tetragonal lanthanum dicarbide (I4/mmm) (ε_[110] = +2%, uniaxial) was studied in DFT (PBEsol), where its V/N equals 16.7 A^3/atom. In the lab, unstrained LaC2 (I4/mmm) shows a volume of 16.95 Å³/atom (diffraction).
RbW3 (Fm-3m) was studied in DFT (PBE), where its V/N equals 18.4 A^3/atom.